Compound	Space group	System	observed	Functional	Remark	Mean atomic volume [A^3/atom]
monoclinic Li$_3$Ni$_7$	C2/m, no. 12	-	-	DFT (PBEsol)	-	11
monoclinic Hf$_4$Se$_5$S$_3$	Pm, no. 6	Pm chemical order, 33% hetero-pairs	-	rVV10	-	25
rhombohedral In$_5$N$_4$As	R3m, no. 160	-	-	MACE-MPA-0 (machine-learned potential)	-	18
tetragonal InAg$_3$Y$_4$	P4/mmm, no. 123	-	-	r2SCAN meta-GGA	-	25
Hf6IrCo	I4/mmm	-	-	DFT (PBEsol)	-	19
trigonal AlGa$_5$N$_3$As$_3$	P3m1, no. 156	-	-	r2SCAN meta-GGA	-	17
tetragonal Hf$_2$Ge	I4/mcm, no. 140	ε_[110] = -3%, uniaxial	-	r²SCAN+D3(BJ)+SOC	-	19
rhombohedral NdKSe$_2$	R-3m, no. 166	-	-	DFT (PBEsol)	not the ground state	30
orthorhombic GaHgTiMg	Pmmm, no. 47	-	-	PET-OMat-S (machine-learned potential)	-	18
anatase-type tin dioxide	I4$_1$/amd, no. 141	-	SnO2 (P42/mnm): volume 11.92 Å³/atom (diffraction)	MACE-MPA-0 (machine-learned potential)	-	14
Cd2Zn4STe2Se3	Cm	-2% biaxial strain in the (001) plane	-	HSE06 hybrid DFT	-	26
orthorhombic PtFeBaP$_2$	F222, no. 22	ε_[110] = -4.5%, uniaxial	-	DFT (PBEsol)	-	18
rhombohedral Ni$_3$PtLa$_2$	R-3m, no. 166	-	-	SG4	-	17
monoclinic ReTiSe$_2$Te$_2$	C2/m, no. 12	-	-	vdW-DF2	-	27
Ti2NbMoS8	Pmm2	+1% uniaxial strain along [100]	-	r²SCAN+rVV10	-	19
tetragonal Al$_4$GaN$_2$As$_3$	I-4m2, no. 119	-	-	DFT (PBEsol)	-	17
SrMnAlIn2	P4/mmm	-	-	rMS-RPBEl	not the ground state; doubtful	24
rhombohedral bismuth	-	ε_[11-20] = -0.75%, uniaxial	unstrained Bi (R-3m): volume 34.99 Å³/atom (4 K, diffraction)	PET-OMat-S (machine-learned potential)	-	37
orthorhombic Hg$_4$MgSeTe$_4$	Imm2, no. 44	-	-	PET-OMat-S (machine-learned potential)	-	35
Ca4SeTe3	Cmmm	-	-	DFT-LDA	-	29
tetragonal MnMoWV	P4$_2$/mmc, no. 131	ε_[001] = -0.5%, uniaxial	-	MACE-MPA-0 (machine-learned potential)	-	14
CaIrFeP2	I-4m2	-	-	DFT-LDA	-	14
orthorhombic Ni$_7$PtPdFe$_3$	Pmmm, no. 47	-	-	DFT (PBEsol)	-	11
orthorhombic TaRb$_3$Se$_3$Te	Cmc2$_1$, no. 36	-	-	DFT (PBEsol)	-	37
monoclinic Sn$_2$SrRb$_2$S$_4$	C2/m, no. 12	-	-	DFT (PBEsol)	-	30
orthorhombic B$_3$AlSb$_4$	Amm2, no. 38	-	-	r2SCAN meta-GGA	-	21
tetragonal AuAgRb$_2$H$_6$	I4/mmm, no. 139	-	-	PET-MAD-S 1.6 (machine-learned potential)	-	16
rhombohedral Bi$_2$Se$_2$Te	R3m, no. 160	-	Bi2Se2Te (R-3m): volume 29.43 Å³/atom (diffraction)	GFN1-xTB (tight binding)	-	27
rhombohedral HgNaF$_3$	R3c, no. 161	-	-	r2SCAN meta-GGA	-	15
Sc3Cu2Cd	P4/mmm	-	-	HSE06 hybrid DFT	-	19
tetragonal Cu$_5$Pt	P4/mmm, no. 123	-	-	BEEF-vdW	-	13
trigonal Sn$_2$ZrS$_6$	P-31m, no. 162	P-31m chemical order, 33% hetero-pairs	-	rev-vdW-DF2	-	23